First-principles data

Compound  Space group  System  Functional  Remark  Result  experimental value
MgCdZnO3  P3m1  [1-100] axis strained uniaxially by -0.75%  PBE0  -  computed smallest direct gap 3.213 eV  -
C3Si2  R3m  biaxially strained by -3% in the (11-20) plane  PBEsol  -  energy relative to the unstrained cell 32.56 meV/atom; mean in-plane stress, positive in tension -18.47 GPa  -
CdZnC4N4S4  I-4  -  PBEsol  -  lattice constant a 11.03 Å; lattice constant c 4.680 Å; density 2.393 g/cm³; mean distance to the nearest neighbour 1.459 Å; shortest distance from C to its first shell of neighbours 1.175 Å; longest distance from C to its first shell of neighbours 1.175 Å  a = 11.135, c = 4.376 Å (X-ray diffraction)
Ag2NbOsO6  R-3  -  PBEsol  -  computed band gap 0.00 eV  -
In2AlGaO6  R-3  P = 15 GPa  rev-vdW-DF2  -  hole mass (harmonic mean over directions) 1.416 m_e  -
CaPbTi2O6  Pmm2  -  MACE-MPA-0 (machine-learned potential)  doubtful: it relaxed to a cell whose proportions differ from the given one's by over 8%  volume 13.8 Å³ per atom  -
CaCd2As2  P-3m1  -  r²SCAN  -  volume 24.3 Å³ per atom  volume = 23.99 Å³/atom (diffraction)
Nb4VN5  R-3m  -  LDA  -  energy of formation -1.40 eV per atom  -
MoN  P63mc  -  PBEsol  -  lowest optical phonon at the zone centre (negative if imaginary) 89.60 cm⁻¹  -
Cd2STe  P3m1  P3m1 order with 12% unlike pairs  r²SCAN  -  energy relative to the P3m1 order with 25% unlike pairs -1.237 meV/atom  -
orthorhombic GeS  -  -  PBEsol  doubtful: it includes the strain energy of another functional's geometry  energy relative to the rocksalt structure -21.15 meV/atom  -
half-Heusler TaFeSb  F-43m  -  PET-OMat-S (machine-learned potential)  -  longitudinal speed of sound in a polycrystal 4.998 km/s; transverse speed of sound in a polycrystal 2.671 km/s; elastic Debye temperature 341.6 K  -
B2 VMn  -  -  PBEsol  -  mean Fermi velocity 5.086 10⁵ m/s; shear modulus (Hill average) 129.7 GPa; Young's modulus (Hill average) 334.4 GPa; elastic constant C11 533.9 GPa; elastic constant C12 129.7 GPa; elastic constant C44 95.62 GPa  -
Bi7As3  Cm  biaxially strained by -1% in the (010) plane  PBE  -  longest distance from Bi to its first shell of neighbours 3.541 Å; strain normal to the (010) plane 0.693 %  -
Mo3ReS8  Pmm2  -4.5% biaxial strain parallel to (010), zero out-of-plane strain  GFN1-xTB (tight binding)  doubtful: it relaxed to a cell whose proportions differ from the given one's by over 8%  density of states within about 0.4 eV of the Fermi level 0.246 states/eV per atom; energy relative to the unstrained cell 43.41 meV/atom; mean in-plane stress, positive in tension -9.111 GPa  -
Pb3SnTe4  P4/mmm  +2.4% biaxial strain parallel to (001), zero out-of-plane strain  AM05  -  mean electron mass 0.13 electron masses  -
Ge2Si  Imm2  at 4 GPa  PBEsol  without LO-TO splitting  top optical phonon 423 cm⁻¹  -
PtTe2  P-3m1  -  LDA  without LO-TO splitting  top optical phonon 172 cm⁻¹  -
Li2O  Pn-3m  -  PBEsol  -  density 1.394 g/cm³; mean distance to the nearest neighbour 1.795 Å; lattice constant a 4.144 Å; mean distance from the Li site to its 2 nearest neighbours 1.795 Å  Li2O (Fm-3m): density = 2.013 g/cm³ (given as specific gravity)
Zn3S2Te  P3m1  -  LDA  -  shear modulus (Hill average) 31.83 GPa; Young's modulus (Hill average) 83.05 GPa; elastic constant C11 120.1 GPa; elastic constant C12 47.01 GPa; elastic constant C13 42.15 GPa  -
LiCaHGeO4  P2_1  -  rSCAN  -  hole mass (harmonic mean over directions) 1.797 m_e  -
Hg4ZnTe5  I-4m2  biaxially strained by +1.5% in the (110) plane  PBE  -  computed band gap 0.00 eV  -
SnWO5  Amm2  -  PBEsol  -  density 6.490 g/cm³; mean distance to the nearest neighbour 1.897 Å; lattice constant a 3.808 Å; lattice constant b 3.793 Å; lattice constant c 13.55 Å; mean distance from the Sn site to its 5 nearest neighbours 2.019 Å  -
Bi4S3Te3  R3m  biaxially strained by +4.5% in the (001) plane  PBE+D3(BJ)  -  volume 30.2 Å³ per atom  -
Y2ScInN4  Cm  -  r²SCAN  -  mean electron mass 0.39 electron masses  -
TaNbW2  C2/m  C2/m configuration, 67% heteroatomic pairs  PBE  -  density of states within about 0.4 eV of the Fermi level 0.717 states/eV per atom; energy relative to the C2/m order with 44% unlike pairs 1.256 meV/atom  -
TaNb4N5  R-3m  P = 8 GPa  PBE  -  density of states within about 0.2 eV of the Fermi level 0.443 states/eV per atom  -
CaZrO2Se  P4/mmm  -  LDA  -  computed band gap 1.83 eV  -
H12CuGeN2O6  P-1  lattice fixed to that of H12CuSnN2O6  r2SCAN+D3(BJ)  -  net moment 0.05 μB per atom  -
ScInN2  P4/mmm  -  SevenNet-l3i5 (machine-learned potential)  -  bulk modulus 177 GPa  -
Cs2Au2Br5Cl  Fmm2  biaxially strained by +1.5% in the (001) plane  PET-OMat-S (machine-learned potential)  -  volume 37.8 Å³ per atom  -
K2MnVF8  P2/c  -  PBE+U  -  net moment 0.50 μB per atom  -